According to WC, monoclinic Bi3SbTe3 in P2_1/m (remark: doubtful: it includes the strain energy of another functional's geometry) has a formation enthalpy of -0.06 eV atom⁻¹.

At the r2SCAN level, hexagonal intermetallic SrPt2Zn3 in P6/mmm shows a calculated E_g of 0.00 eV.

According to SOGGA, monoclinic platinum palladium nickel germanide (PtPd2NiGe4) in Pm (+3% uniaxial strain along [001]) has a calculated E_g of 0.00 eV.

At the LDA level, 4H-GeC (-3% uniaxial strain along [0001]) shows an electron band mass of 0.35 mₑ.

At the PBEsol level, rhombohedral barium zinc sulfide (Ba3ZnS4) in R-3c shows a volumetric mass density of 4.493 g/cm3, a mean nearest-neighbor separation of 2.706 Å, an a-axis lattice constant of 9.082 Å, a lattice constant c of 18.80 Å and a mean distance between the S site and its first-shell neighbors of 2.864 Å.

According to MACE-MPA-0 (machine-learned potential), Hf5C4O in Immm (remark: without LO-TO splitting) has a highest-frequency Γ mode without LO–TO splitting of 599 cm-1.

According to MN12-SX, rhombohedral indium scandium oxide (In3ScO6) in R-3 (+5.4% shear strain between [11-20] and [0001]) has a calculated E_g of 2.72 eV.

At the MACE-MPA-0 (machine-learned potential) level, tetragonal GeSe2 in I-42d shows an atomic volume of 28.8 Å³ per atom.

According to HSE06+D3(BJ), triclinic C8H7BrO2Ru in P-1 (at 4 GPa) has a calculated E_g of 3.76 eV.

According to HSE06, tetragonal intermetallic V7Ir in I4/mmm has an atomic volume of 13.0 Å³ per atom.

According to r2SCAN, tetragonal yttrium manganese cobalt silicide (Y2Mn3CoSi4) in P-4m2 has a formation enthalpy of -0.67 eV atom⁻¹.

At the r2SCAN level, trigonal indium gallium aluminum nitride (InGa3Al4N8) in P3m1 shows an electron band mass of 0.33 mₑ.

According to PBEsol, cubic intermetallic Ag12In3Bi in Im-3m (-3.6% uniaxial strain along [001], other dimensions held) has a calculated E_g of 0.00 eV.

According to SCAN, tetragonal manganese copper antimonide (MnCu5Sb) in P4/mmm has a calculated E_g of 0.00 eV.

At the HSE06 level, tetragonal calcium zirconium oxide (Ca2ZrO4) in I4/mmm shows an a-axis lattice constant of 4.082 Å, a lattice constant c of 12.07 Å, a volumetric mass density of 3.886 g/cm3 and a mean nearest-neighbor separation of 2.089 Å.

At the HSEsol level, BaSn6 in Cmcm shows an average DOS within approximately ±0.4 eV of the Fermi level of 0.268 states/eV per atom.

According to HSE06, trigonal intermetallic NiAgAu2In2 in P3m1 (remark: without LO-TO splitting) has a highest-frequency Γ mode without LO–TO splitting of 164 cm-1.

At the PET-OMat-S (machine-learned potential) level, ScRh4In3 in Pmmm shows an atomic volume of 16.9 Å³ per atom.

At the optB88-vdW level, cubic silver thallium zirconium sulfide (Ag3TlZrS4) in P-43m (+1% biaxial strain in the (001) plane, other dimensions held) shows a calculated lowest direct bandgap of 2.453 eV.

At the SOGGA level, Al4W2Mo3 in P-3m1 shows an average DOS within approximately ±0.2 eV of the Fermi level of 0.890 states/eV per atom.

According to MS-PBEl, tetragonal intermetallic Fe3Pt2Pd in P4/mmm (spins parallel) has an average DOS within approximately ±0.4 eV of the Fermi level of 0.619 states/eV per atom, a spin polarisation near the Fermi level of -44.63 % and a largest local spin magnetic moment μ_spin of 3.098 μ_B.

According to r2SCAN, trigonal hafnium zirconium nitride (Hf2Zr3N4) in P-3m1 (+3% biaxial strain in the (0001) plane) has an out-of-plane strain normal to (0001) of -2.214 %.

At the PBEsol level, La3Ni2O6 in I4/mmm (+1.2% biaxial strain in the (001) plane) shows an atomic volume of 13.6 Å³ per atom. Experiment gives unstrained La3Ni2O6 (I4/mmm) a volume of 13.83 Å³/atom (298 K, diffraction).

According to PBEsol, tetragonal manganese aluminum silicide (Mn2AlSi) in I4/mmm (spins ferromagnetic) has an a-axis lattice constant of 3.736 Å, a lattice constant c of 6.846 Å, a volumetric mass density of 5.732 g/cm3 and a mean nearest-neighbor separation of 2.534 Å.

At the vdW-DF3-opt1 level, rhombohedral intermetallic La2Rh3Cd in R-3m (on the lattice of La2Rh3Zn) shows an average DOS within approximately ±0.2 eV of the Fermi level of 0.529 states/eV per atom.

According to PBEsol, trigonal lanthanum zirconium platinum germanide (LaZrPt2Ge2) in P-3m1 (on the lattice of LaZrNi2Ge2) has an average DOS within approximately ±0.2 eV of the Fermi level of 0.460 states/eV per atom.

At the PET-MAD-S 1.6 (machine-learned potential) level, K2CdSiTe4 in I-42m shows a bulk modulus B of 20 GPa.

At the PET-OMat-S (machine-learned potential) level, Cu2MnSiSSe3 in Cm (on the lattice of Cu2CdSiSSe3) shows a bulk modulus B of 53 GPa.

At the N12 level, FePt2Ag in P4/mmm shows a net spin moment of 0.84 Bohr magnetons per atom.

According to PBEsol, tetragonal Al2GeO2 in I4/mmm has an average DOS within approximately ±0.2 eV of the Fermi level of 0.319 states/eV per atom.

According to MS-PBEl, hexagonal hafnium telluride (HfTe2) in P6_3mc (remark: doubtful: it includes the strain energy of another functional's geometry) has a formation enthalpy of -0.82 eV atom⁻¹.

According to PET-MAD-S 1.6+D3(BJ) (machine-learned potential), hcp Ar has a G_Hill of 1.02 GPa, a polycrystalline Young's modulus (Hill) of 2.79 GPa, a single-crystal elastic constant C11 of 4.30 GPa, a single-crystal elastic constant C12 of 2.95 GPa, a single-crystal elastic constant C13 of 2.61 GPa and a single-crystal elastic constant C33 of 6.25 GPa. When Ar (solid, Fm-3m) is measured, the shear modulus is 1 GPa (76.8 K, Hill average of single-crystal elastic constants) and the Young's modulus is 2.6 GPa (76.8 K, Hill average of single-crystal elastic constants).